Computed values

Crystal; Symmetry; System; Theory; V/N [Å³/atom]; experiment
Li2KInF6; Fm-3m, cubic; -; r²SCAN; 18.1; -
tetragonal BiOBr; P4/nmm, tetragonal; -0.75% uniaxial strain along [100]; optB88-vdW; 21.9; unstrained BiOBr (P4/nmm): volume 20.64 Å³/atom (diffraction)
Zn2ZrTiO6; C2/m, monoclinic; -; RPBE+U; 13.2; -
TiSnS4; P3m1; -1% biaxial strain in the (0001) plane; PBE+D3(BJ); 20.3; -
VMoC2; R-3m; at 9 GPa; LDA; 9.1; -
rock salt PbTe; Fm-3m, cubic; -; CHGNet 0.3.0 (machine-learned potential); 35.5; volume 33.73 Å³/atom (diffraction)
RhTe2; Pnnm; -0.5% uniaxial strain along [010]; PET-OMat-S (machine-learned potential); 24.4; unstrained RhTe2 (Pa-3): volume 22.27 Å³/atom (diffraction)
AlSc2N3; P-3m1, trigonal; -; GGA-PBE; 10.5; -
ordered Mg0.5Zn0.5O; P3m1, trigonal; -1.5% biaxial strain in the (0001) plane; PET-OMat-S (machine-learned potential); 12.1; -
InB7N8; Cmm2, orthorhombic; at 8 GPa; LDA; 8.3; -
InAlN2; P3m1; +1% biaxial strain in the (0001) plane; LDA; 12.8; -
ordered Ta0.25Nb0.75Co3; Pmm2, orthorhombic; -; r²SCAN; 11.7; -
SiGe; P3m1; -; PET-MAD-S 1.6 (machine-learned potential); 21.4; -
ordered Hf0.5Zr0.5N; R-3m, rhombohedral; -; PW91; 12.0; -
Co3NiSi8; C2/m, monoclinic; +0.8% biaxial strain in the (100) plane; GGA-PBE; 13.0; -
Cd3BN3; P4/mmm, tetragonal; +2% uniaxial strain along [100]; GGA-PBEsol; 13.3; -
Ti2WGe6; C222; -3% biaxial strain in the (001) plane; GGA-PBEsol; 14.4; -
PbRuO3Se; Amm2, orthorhombic; -; MACE-MPA-0 (machine-learned potential); 17.0; -
Li2VSe2; P-4m2; P-4m2 order with 33% unlike pairs; GGA-PBEsol; 19.6; -
VNbN2; P63/mmc; -; GGA-PBE; 9.8; -
cubic CaTiO3; -; at 8 GPa; GGA-PBEsol; 10.9; CaTiO3 (Pnma) at ambient pressure: volume 11.17 Å³/atom (298 K, diffraction)
ordered Si0.5Ge2.5N4; I-4, tetragonal; -0.75% biaxial strain in the (001) plane; GGA-PBEsol; 11.1; -
NiSi; Pmmn; +2.4% uniaxial strain along [010]; GGA-PBEsol; 11.3; unstrained NiSi (Pnma): volume 12.09 Å³/atom (diffraction)
ZrSn4S8Se2; P3m1, trigonal; +0.5% biaxial strain in the (0001) plane; PET-OMat-S+D3(BJ) (machine-learned potential); 23.2; -